Computed values

formula, space group, system, expt., theory, remark, ω_max(Γ) [1/cm]
tetragonal SnTi2PbO6, #123, pressurized to 12 GPa, -, DFT-PBE, without LO-TO splitting, 754
hexagonal InC, #186, -, -, DFT-r2SCAN, without LO-TO splitting, 567
InAlSb2, R3m, -2% uniaxial strain along [0001], -, SevenNet-0+D3(BJ) (machine-learned potential), without LO-TO splitting, 292
Cr2CdS4 thiospinel, -, -, "highest zone-centre phonon 396 cm⁻¹ (cubic spinel, single crystal, Raman scattering)", MACE-MPA-0 (machine-learned potential), without LO-TO splitting, 351
cubic NbVK2O6, #225, -, -, DFT-PBEsol, without LO-TO splitting, 846
tetragonal SrTiO3, I4/mcm, +2% uniaxial strain along [001], "unstrained SrTiO3 (cubic perovskite, Pm-3m): highest zone-centre phonon 546 cm⁻¹ (earlier experimental reports)", DFT-PBEsol, without LO-TO splitting, 806
tetragonal TiBaO3, #99, "under uniaxial strain of +2.4% in the [110] direction, other dimensions fixed", "unstrained TiBaO3 (P4mm): highest zone-centre phonon 519 cm⁻¹ (polycrystal, Raman)", DFT-PBEsol, without LO-TO splitting, 522
GaS, -, "ultrathin sheet, in the GaSe lattice", -, PW91, without LO-TO splitting, 324
theta-Al2O3, -, -, "Al2O3 (corundum, R-3c): highest zone-centre phonon 751 cm⁻¹ (ceramic, Raman backscattering)", PET-OMat-S+D3(BJ) (machine-learned potential), without LO-TO splitting, 827
rhombohedral MoSTe, #160, pressurized to 4 GPa, -, DFT (LDA), without LO-TO splitting, 433
wurtzite InAs, P63mc, -, "InAs (P63mc): highest zone-centre phonon 217.2 cm⁻¹ (nanostructure, 78 K, Raman scattering)", DFT-PBE, without LO-TO splitting, 201
Al2TaSbO8, Cm, -, -, PET-OMat-S (machine-learned potential), without LO-TO splitting, 932
trigonal ZnCaO2, #156, -, -, DFT-PBE, without LO-TO splitting, 499
D022 NbAl3, I4/mmm, -, -, DFT-PBE, without LO-TO splitting, 350
tetragonal AlGaZnSe4, #82, -, -, DFT (LDA), without LO-TO splitting, 375
rock-salt ScN, -, strained +2.25% in shear between [001] and [110], "ScN (Fm-3m): highest zone-centre phonon 340.7 cm⁻¹ (film, spectroscopic ellipsometry)", DFT-PBEsol, without LO-TO splitting, 310